SrPtB (P-6m2), wavelength: 532, thickness: 10 | DFT (PBEsol) | minimum plasma energy over polarizations 1.65 eV | optical reflectivity at a wavelength of 532 nm 58 % | −ε′/ε″ (532 nm) 0.28 | L* value 79 | a* (+ red, − green) -7 | b* component in CIE L*a*b* color space 0.00
La2LuSn (P4/mmm) | r2SCAN meta-GGA | mean atomic volume 30 A^3/atom
Ba3Sc2O5Cl2 (I4/mmm) | HSE06 hybrid DFT | theoretical minimum direct band gap 5.45 eV
BaSi2B2O8 (Pnma) | r2SCAN meta-GGA | mean atomic volume 12 A^3/atom [observed: volume 11.57 Å³/atom (diffraction)]
CaLaReH6 (F-43m), temperature: 300, bands: hse06, carriers: holes, doping: 19 | perturbation theory (r2SCAN) | electronic dielectric constant supplied to AMSET 6.0
ZrS3 (P21/m) | r2SCAN+rVV10 | calculated density 3.72 g/cm^3 | signed distance to the hull of all other phases (positive above) -92 meV/atom | cohesive energy 5.24 eV/atom [observed: density 3.66 g/cm³ (monoclinic, 298 K)]
Cs2SbBr4 (I4/mmm) | r2SCAN+rVV10 | formation enthalpy -1.3 eV/atom
TlScTe2 (R-3m), temperature: 600, bands: hse06, doping: 20 | Boltzmann transport at a constant relaxation time (r2SCAN's bands fitted to HSE06's, with spin-orbit coupling) | thermopower at 600 K for hole doping of 10²⁰ cm⁻³ within the constant scattering time approximation 58 μV K⁻¹ | p-type conductivity mass at 600 K and a doping level of 10²⁰ cm⁻³ 0.25 m_e | complexity factor (p-type, 10²⁰ carriers/cm³, 600 K) 0.8 | power factor S²σ at optimal hole doping at 600 K for a relaxation time of 10 fs 4.7 μW/(cm K²) | (S²σ)_max for hole doping along the highest-PF axis (CRTA, τ = 10 fs, T = 600 K) 6.8 μW/(cm K²) | p-type power factor anisotropy at 600 K (best-axis peak over worst-axis value at the same doping) 1.9
Ca2CdAs2 (Cmc2_1), temperature: 300 | Boltzmann equation in PET-MAD, on a structure that the potential relaxed and DFT didn't | off-diagonal share of the lattice thermal conductivity at room temperature in an MLIP-based BTE calculation 11 % | 4ph share of the total scattering rate of heat-carrying phonons at room temperature (phonon BTE with an ML potential) 7 % | thermal-conductivity-weighted median phonon mean free path at room temperature from the BTE with a machine-learning interatomic potential 22.6 nm
ordered Sr0.75Ca0.25Br2 (Pm-3m) | HSE06 hybrid DFT | theoretical minimum direct band gap 5.11 eV
SrCu (P6_3/mmc) | r2SCAN, from the optical spectrum | plasma frequency of the conduction electrons 3.96 eV
CuInBr4 (P-42c) | HSE06 hybrid DFT | theoretical minimum direct band gap 2.57 eV
P4S (Amm2) | r2SCAN meta-GGA | net magnetization 0.0 μB per atom
TlSiP (P-3m1) | r2SCAN meta-GGA | RMS Fermi velocity vF,rms 6.90 10⁵ m/s | r2SCAN plasma frequency spread Δωp (max − min) 3.87 eV
Fr2YAcS4 (R-3m) | r2SCAN, of the electrons alone, at long wavelengths | refractive index 2.116 | birefringence Δn 0.101
HgAsO3 (P6_3/mcm) | r2SCAN+rVV10, averaged at 300 K | avg. mh* 0.80 m_e